First-principles data

| compound | symmetry | case | method | remark | calculated energy gap [eV] | observed |
|---|---|---|---|---|---|---|
| monoclinic yttrium diboride (YB2) | C2/m | fixed YC2 cell | HSE12+SOC | - | 0.00 | unstrained YB2 (phase not stated): band gap 0 eV (metallic, no gap) |
| monoclinic BGa2InSb4 | Pm | (001) plane strained biaxially by +3% | WC | - | 0.00 | - |
| Bi2In2S3O3 | P1 | - | evGW0@r2SCAN | - | 2.22 | - |
| Sr2Ag3In | Cm | - | hybrid DFT (HSE06) | - | 0.00 | - |
| orthorhombic Hf2N3Ti2 | Imm2 | - | hybrid DFT (HSE06) | - | 0.00 | - |
| tetragonal Au4Bi2GeS | I4/mmm | - | DFT (r2SCAN) | - | 0.00 | - |
| tetragonal K2S4SnSr | I-42m | - | DD-PBE0 | - | 4.08 | - |
| B5N3Sb2 | Imm2 | - | TASK | - | 0.00 | - |
| Ga4AlP2Sb3 | R3m | on the lattice of Ga4AlP2As3 | hybrid DFT (HSE06) | - | 0.49 | - |
| orthorhombic Al4InN5 | Imm2 | - | hybrid DFT (HSE06) | - | 3.42 | Al0.8In0.2N (alloy, P63mc): band gap 4.24 eV (film, along c, 300 K, spectroscopic ellipsometry) |
| orthorhombic Br3KTl2 | Immm | - | hybrid DFT (HSE06) | - | 3.64 | - |
| rhombohedral hafnium disulphide (HfS2) | R-3m | uniaxial [0001] strain of -1% | HSE06+D3 | - | 1.83 | unstrained HfS2 (1T octahedral layered, P-3m1): band gap 1.96 eV |
| rhombohedral Ba3O9Sc4 | R-3 | - | GAM | - | 3.57 | - |
| cubic Ba2MgO6Se | Fm-3m | - | PBEsol+D3(BJ) | - | 0.96 | - |
| tetragonal Ag2S4SiZn | I-4 | - | DD-r2SCANH | - | 3.26 | Ag2S4SiZn (monoclinic, Pc): band gap 3.28 eV (direct) |
| monoclinic Bi2O7Si2 | C2/m | - | hybrid DFT (HSE06) | - | 3.49 | - |
| orthorhombic AgAu3 | Pmm2 | at a pressure of 3 GPa | hybrid DFT (HSE06) | - | 0.00 | - |
| cubic CMn3Pd | Pm-3m | - | AM05+SOC | not the ground state | 0.00 | - |
| α-Ta2C | P-3m1 | - | r2SCAN-L | - | 0.00 | band gap 0 eV (a metal, no gap) |
| cubic Hg4STe3 | P-43m | - | DFT (LDA) | - | 0.00 | - |
| triclinic CrMo8W | P-1 | - | rev-vdW-DF2 | - | 0.00 | - |
| tetragonal Cl4Cu2Zn | P-42m | fixed Cu2ZnBr4 cell | hybrid DFT (HSE06) | - | 2.90 | - |
| tetragonal CdMgP4Si2 | I-4 | - | hybrid DFT (HSE06) | - | 2.14 | - |
| Si6Ge5C | P31m | - | hybrid DFT (HSE06) | - | 0.70 | - |